[MACE-MPA-0+D3(BJ) (machine-learned potential)] MgZn₄O₅ in C2/m (remark: without LO-TO splitting): highest phonon wavenumber at q = 0 (without LO–TO splitting) = 510 cm-1
[GGA-PBEsol] CsScF4 in I-4m2 (remark: doubtful; without LO-TO splitting): highest phonon wavenumber at q = 0 (without LO–TO splitting) = 582 cm-1
[vdW-DF-cx] BaO in P4/nmm, on the lattice of PbO: CBM effective mass = 0.40 mₑ [experiment: unstrained BaO (phase not stated): electron mass = 0.59 m_e (600 K, Hall mobility)]
[PBE0@PBE] Cd₄HgSe₅ in P6₃mc: calculated Eg^dir = 1.585 eV
[HSE06+D3(BJ)] cubic CsPbBr3 in Pm-3m: calculated band-gap energy = 2.09 eV
[GGA-PBEsol] In₃GaO₆ in R3, biaxial ε∥ = -0.75%, (0001) plane: (0001) out-of-plane strain = 0.751 %
[GGA-PBEsol] KCaSnNbO6 in F-43m (remark: doubtful): directionally averaged hole effective mass (harmonic mean) = 1.325 mₑ
[GGA-PBEsol] Pb₃CdSnS₅ in I4mm: ΔEf = -0.51 eV per atom
[GGA-PBEsol] InGaN₂ in P3m1: a-axis length = 3.357 angstrom, length of lattice vector c = 5.504 angstrom, density = 6.573 g/cm^3, mean distance to the closest neighbouring atom = 1.995 angstrom
[GFN1-xTB (tight binding)] Al₂PAs in R3m, -0.75% [112̄0] uniaxial strain: cell volume per atom = 21.4 Å³/atom
[GGA-PBE] Ni₃CuBi₂ in P6̄m2: ΔEf = 0.29 eV per atom
[GGA-PBEsol] MoTaW₂ in P4/mmm, lattice fixed to that of TiTaW₂: ρλ figure of merit for basal-plane transport = 10.02 10⁻¹⁶ Ω m², (ρλ)_c = 9.758 10⁻¹⁶ Ω m²
[GW (G0W0 from PBE)] monoclinic InSe in C2/m: calculated Eg^dir = 1.525 eV [experiment: InSe (layered): smallest direct gap = 1.42 eV (optical)]
[rev-vdW-DF2] Mo4SSeTe6 in Pm, +0.75% uniaxial strain along [010]: largest S–ligand distance in the first coordination shell = 2.446 angstrom, mean transverse normal strain = -0.159 %
[LDA] SbBP2 in P-4m2: density of states within about 0.2 eV of the Fermi energy = 0.319 states/eV per atom
[GGA-PBEsol] silver(I) chloride in Pm3̄m (remark: without LO-TO splitting): highest phonon wavenumber at q = 0 (without LO–TO splitting) = 77 cm-1 [experiment: AgCl (Fm-3m): highest zone-centre phonon = 105 cm⁻¹ (290 K, far-infrared reflection)]